DFT results

r2SCAN gives TiRu3O8 (space group C2/m) (-3% uniaxial strain along [001]) a V/N of 10 Å3/atom. SCAN predicts that CdZnTe2 (space group P3m1) has a harmonic average of the effective mass of holes over crystal directions of 0.226 m_0. PET-OMat-S (machine-learned potential) predicts that Ca2SnPBr3 (space group P4/mmm) has a V/N of 30 Å3/atom. PBEsol predicts that ScPb2NbO6 (space group Pmm2) has a lattice parameter a of 4.002 angstrom, a unit-cell edge length b of 8.059 angstrom, a length of lattice vector c of 4.232 angstrom, a volumetric mass density of 7.886 g/cc, a ⟨dNN⟩ of 2.038 angstrom and a minimum first-shell coordination distance d_min of O of 1.825 angstrom. r2SCAN predicts that CsK (space group Pm-3m) (-1% biaxial strain in the (001) plane) has a V/N of 98 Å3/atom. SCAN predicts that NbP (space group P-6m2) (+1.5% biaxial strain in the (0001) plane) has a DOS near EF (about ±0.2 eV) of 0.249 states/eV per atom, a ⟨vF⟩ of 3.426 10⁵ m/s, an energy difference ΔE with respect to the unstrained lattice of 6.045 meV atom⁻¹ and an average in-plane stress (tensile positive) of 4.175 GPa. WC gives BaLiAgGeSe4 (space group I-4) (+3% uniaxial strain along [001], other dimensions held) an energy difference ΔE with respect to the unstrained lattice of 2.930 meV atom⁻¹ and a longitudinal stress in uniaxial tension (+) or compression (−) of 1.166 GPa. r2SCAN gives AlTaO4 (space group C2/m) (-0.75% uniaxial strain along [010]) a lattice parameter a of 12.18 angstrom, a unit-cell edge length b of 3.753 angstrom, a length of lattice vector c of 6.473 angstrom, a volumetric mass density of 6.413 g/cc, a ⟨dNN⟩ of 1.861 angstrom and a minimum first-shell coordination distance d_min of Ta of 1.811 angstrom. Experimentally, AlTaO4 (C2/m) has a = 12.135, b = 3.776, c = 6.449 Å (database entry for the structure in Z. Anorg. Allg. Chem. 596, on the paper's own axes). Experimentally, unstrained AlTaO4 (alumotantite, Pbcn) has a density of 7.47 g/cm³. PBEsol gives Zn2SSe (space group Cm) (-0.5% biaxial strain in the (100) plane) a harmonic average of the effective mass of holes over crystal directions of 0.285 m_0, an energy difference ΔE with respect to the unstrained lattice of 0.470 meV atom⁻¹ and an average in-plane stress (tensile positive) of -0.733 GPa. r2SCAN gives Ga4As3Sb (space group R3m) (-0.8% biaxial strain in the (0001) plane) a strain along the (0001) plane normal of 0.343 %. SevenNet-l3i5 (machine-learned potential) predicts that Co6TiSiGe5 (space group P6mm) (remark: without LO-TO splitting) has a highest-frequency Γ mode without LO–TO splitting of 344 cm^-1. PBEsol gives LiCuS (space group F-43m) (remark: doubtful) a mean electronic dielectric constant ε∞ of 7.480. PBE predicts that NiAs-type IrSn (space group P6_3/mmc) has a V/N of 20 Å3/atom. In the lab, it shows a volume of 19.05 Å³/atom (diffraction). LDA gives ZrTa7Si8 (space group Pmmm) a DOS near EF (about ±0.4 eV) of 0.408 states/eV per atom. PET-OMat-S (machine-learned potential) gives Al2ZrO5 (space group Cmcm) (+1% biaxial strain in the (001) plane) an energy difference ΔE with respect to the unstrained lattice of 2.006 meV atom⁻¹ and an average in-plane stress (tensile positive) of 2.752 GPa. PET-OMat-S+D3(BJ) (machine-learned potential) predicts that HfZrO4 (space group P-4m2) (+1% uniaxial strain along [110]) has a V/N of 11 Å3/atom. PET-OMat-S (machine-learned potential) predicts that NbWAl6 (space group P4/mmm) (at 12 GPa) has a V/N of 14 Å3/atom. B3LYP gives ScInO3 (space group P6_3/mmc) a calculated smallest valence-to-conduction band gap at the same k-point of 4.058 eV. PET-OMAD-S (machine-learned potential) gives Cd6Mg2S3Se5 (space group R3m) a formation energy of -0.7 eV atom⁻¹. PBE predicts that Rb2Mg2SbBi (space group P4mm) has a formation energy of -0.5 eV atom⁻¹. rev-vdW-DF2 predicts that Nb3MoSe8 (space group Pmm2) (+1.5% biaxial strain in the (010) plane) (remark: doubtful) has an energy difference ΔE with respect to the unstrained lattice of 4.374 meV atom⁻¹. MACE-MPA-0 (machine-learned potential) predicts that HfTa2O6 (space group P-3m1) (remark: doubtful: it relaxed to a cell whose proportions differ from the given one's by over 8%) has an elastic tensor component C44 of 133.4 GPa, a Poisson's ratio from the Hill-averaged bulk and shear moduli of 0.382, an aggregate compressional wave velocity VP of 5.954 km s⁻¹, a shear sound speed (polycrystalline) of 2.602 km s⁻¹ and a Debye temperature (elastic) of 398.5 K. PET-OMAD-S+D3(BJ) (machine-learned potential) predicts that HfSn3S8 (space group P2/m) (+1% biaxial strain in the (001) plane) has an energy difference ΔE with respect to the unstrained lattice of 1.878 meV atom⁻¹ and an average in-plane stress (tensile positive) of 1.426 GPa. PBE+U gives Na3V2FeO6 (space group C2/m) a largest atomic spin magnetic moment of 4.260 μ_B.